| crystal | space group | case | theory | volume [Å³ per atom] | measured |
|---|---|---|---|---|---|
| Pt2Zn | Fd-3m, no. 227 | - | r2SCAN | 16.7 | - |
| MoPO5 | C2/c, no. 15 | pressure: 6 GPa | MACE-MPA-0 (machine-learned potential) | 11.8 | MoPO5 (Cc) at ambient pressure: volume = 12.23 Å³/atom (300 K, diffraction) |
| VCr7 | I4/mmm, no. 139 | pressure: 2 GPa | SevenNet-l3i5 (machine-learned potential) | 11.7 | - |
| FeZn | P4/mmm, no. 123 | - | r2SCAN | 12.5 | - |